First-principles data

At the vdW-DF-C09 level, orthorhombic Ni5Pd4Fe2Mn (space group Pmm2) shows a magnetic moment per atom of 1.2 Bohr magnetons per atom.
At the HSE03 level, rhombohedral SbFeO3 (space group R3c) shows a magnetic moment per atom of 0.0 Bohr magnetons per atom.
At the LDA level, WVN2 (space group P4/mmm) (remark: doubtful) shows a magnetic moment per atom of 0.1 Bohr magnetons per atom.
According to PBE, a sheet of FeCrO4 (-1.5% uniaxial strain in its plane, at right angles to a shortest lattice vector) has a magnetic moment per atom of 0.7 Bohr magnetons per atom.
According to PBEsol, ScVZn2 (space group P4/mmm) (+3.6% shear strain between [100] and [001]) has a magnetic moment per atom of 0.4 Bohr magnetons per atom.
According to vdW-DF-C09, murashkoite (iron monophosphide) (biaxially strained by +3% in the (010) plane) has a magnetic moment per atom of 0.0 Bohr magnetons per atom.
According to LDA, rhombohedral FeInO3 (space group R-3c) (with the lattice vectors of InAlO3) has a magnetic moment per atom of 0.4 Bohr magnetons per atom.
According to LDA+U, NiAs2O6 (space group P-31m) (+2% biaxial strain in the (0001) plane) has a magnetic moment per atom of 0.2 Bohr magnetons per atom.
At the r2SCAN level, tetragonal RhZnCoO4 (space group P4_122) shows a magnetic moment per atom of 0.6 Bohr magnetons per atom.
At the rev-vdW-DF2 level, FeNbTe4 (space group P2/m) shows a magnetic moment per atom of 0.1 Bohr magnetons per atom.
According to PW91, monoclinic Co2Fe (space group C2/m) has a magnetic moment per atom of 1.9 Bohr magnetons per atom.
According to PBE, trigonal Nd2S2Te (space group P-3m1) has a magnetic moment per atom of 1.2 Bohr magnetons per atom.
According to optB86b-vdW+U, orthorhombic VSe (vanadium monoselenide) (space group Cmcm) has a magnetic moment per atom of 0.0 Bohr magnetons per atom.
According to PBEsol+U, Ba4AlFeNb2O12 (space group Amm2) (+4.5% uniaxial strain along [010], other dimensions held) has a magnetic moment per atom of 0.2 Bohr magnetons per atom.
According to HSE06, a 2D sheet of MnCl2 (manganese chloride) has a magnetic moment per atom of 1.7 Bohr magnetons per atom.
Experiment gives unstrained BaRuO3 (3C cubic perovskite, Pm-3m) a saturation moment per atom of 0.16 μB. At the r2SCAN level, cubic barium ruthenate (with the lattice vectors of SrRuO3) shows a magnetic moment per atom of 0.4 Bohr magnetons per atom.
In experiments on Fe (Im-3m), the saturation moment per atom is 2.22 μB (bulk). According to PBEsol, bcc Fe (space group Im-3m) has a magnetic moment per atom of 2.1 Bohr magnetons per atom.
According to PBE+U, NaMn2Si3O9 (space group P-1) has a magnetic moment per atom of 0.6 Bohr magnetons per atom.
According to r2SCAN, monoclinic FeKSe2 (space group C2/c) (biaxially strained by +1% in the (001) plane) has a magnetic moment per atom of 0.0 Bohr magnetons per atom.
At the LDA level, tetragonal Al2GaMn2Si (space group P4mm) shows a magnetic moment per atom of 0.6 Bohr magnetons per atom.
According to PBE+U, orthorhombic CoCuAgO2 (space group Pnma) has a magnetic moment per atom of 0.5 Bohr magnetons per atom.
According to PBE+U, CoTl2O4 (space group Cmcm) has a magnetic moment per atom of 0.4 Bohr magnetons per atom.
As measured, unstrained EuS (rock-salt, Fm-3m) has a saturation moment per atom of 3.44 μB. At the PBE level, rock-salt EuS (space group Fm-3m) (-0.8% uniaxial strain along [111]) shows a magnetic moment per atom of 3.5 Bohr magnetons per atom.
According to r2SCAN, tetragonal Co4Mn4CN (space group P4/mmm) (at 1.5 GPa) has a magnetic moment per atom of 2.1 Bohr magnetons per atom.
At the RPBE level, orthorhombic CoCrBr4 (space group Cmmm) shows a magnetic moment per atom of 0.6 Bohr magnetons per atom.
According to PBEsol, Tl2DyCuCl6 (space group Fm-3m) (on the lattice of Cs2DyCuCl6) has a magnetic moment per atom of 0.5 Bohr magnetons per atom.
At the r2SCAN level, orthorhombic Bi2VNiO8 (space group Imm2) shows a magnetic moment per atom of 0.0 Bohr magnetons per atom.
According to PBE, cubic ZnCoFeSi (space group F-43m) has a magnetic moment per atom of 0.9 Bohr magnetons per atom.
According to PBE, tetragonal NiPtMn2 (space group P4/mmm) (remark: not the ground state) has a magnetic moment per atom of 2.0 Bohr magnetons per atom.
At the PBEsol level, hexagonal BiMn2As (space group P-6m2) shows a magnetic moment per atom of 1.5 Bohr magnetons per atom.
According to r2SCAN, tetragonal MoCo2Sr5O10 (space group I4/mmm) has a magnetic moment per atom of 0.4 Bohr magnetons per atom.
At the PBE+U level, tetragonal Sn2MnSr2O7 (space group P-42_1m) shows a magnetic moment per atom of 0.0 Bohr magnetons per atom.